Ge, at 1 GPa by r2SCAN -> V/N 22.6 A^3/atom [measured: Ge (Fd-3m) at ambient pressure: volume = 22.63 Å³/atom (diffraction)]
Al$_3$BN$_4$ (#215) by LDA -> V/N 9.0 A^3/atom
Ta$_2$Mo$_2$CN (#119) by PBE -> V/N 12.9 A^3/atom
C15 ScAl$_2$ by PBEsol -> V/N 17.8 A^3/atom
epsilon-FeSi, at 4 GPa by LDA -> V/N 10.3 A^3/atom
Al$_2$PAs (#115), biaxially strained by +1.5% in the (001) plane by LDA -> V/N 21.4 A^3/atom
MgZnSe$_2$ (#166) by SevenNet-l3i5 (machine-learned potential) -> V/N 20.2 A^3/atom
heazlewoodite (Ni$_3$S$_2$) by PBEsol -> V/N 12.9 A^3/atom [measured: volume = 13.60 Å³/atom (diffraction)]
InW (#221) by PET-MAD-S 1.6 (machine-learned potential) -> V/N 18.0 A^3/atom
CaO, +0.8% axial strain in the [111] direction by PBEsol -> V/N 13.7 A^3/atom [measured: unstrained CaO (Fm-3m): volume = 13.94 Å³/atom (298 K, diffraction)]
cubic AlP, biaxially strained by -1.6% in the (110) plane by PET-OMAD-S (machine-learned potential) -> V/N 20.0 A^3/atom
hexagonal ReB$_2$, at 4 GPa by PBEsol -> V/N 8.9 A^3/atom [measured: ReB2 (P63/mmc) at ambient pressure: volume = 9.08 Å³/atom (diffraction)]
Ta2WN3 (P-62m) by PBEsol -> V/N 11.1 A^3/atom
MgZnO2 (R-3m), +1.5% biaxial strain in the (0001) plane by PBE+D3(BJ) -> V/N 9.8 A^3/atom
L12 AuCu$_3$ (#221), at 8 GPa by PBEsol -> V/N 12.3 A^3/atom [measured: AuCu3 (Pm-3m) at ambient pressure: volume = 13.08 Å³/atom (diffraction)]
rutile ZnF2 (P42/mnm), at 9 GPa by PET-MAD-S 1.6 (machine-learned potential) -> V/N 10.8 A^3/atom [measured: ZnF2 (P42/mnm) at ambient pressure: volume = 11.56 Å³/atom (diffraction)]
Cu (Fm-3m) by GFN1-xTB (tight binding) -> V/N 14.0 A^3/atom [measured: volume = 11.49 Å³/atom (180 K, diffraction)]
GaAlN$_2$ (#166) by LDA -> V/N 8.6 A^3/atom
CaPd$_2$P$_2$ (#139) by r2SCAN -> V/N 16.7 A^3/atom
BN (#187) by rev-vdW-DF2 -> V/N 8.9 A^3/atom [measured: BN (F-43m): volume = 5.91 Å³/atom (diffraction)]
B$_2$AsN (#115) by LDA -> V/N 9.3 A^3/atom
TiRhCoAl (#99) by r2SCAN -> V/N 13.1 A^3/atom
LiF by PBEsol -> V/N 8.0 A^3/atom [measured: volume = 8.17 Å³/atom (diffraction)]
InP, biaxially strained by +1% in the (111) plane by LDA -> V/N 25.2 A^3/atom [measured: unstrained InP (F-43m): volume = 25.27 Å³/atom (diffraction)]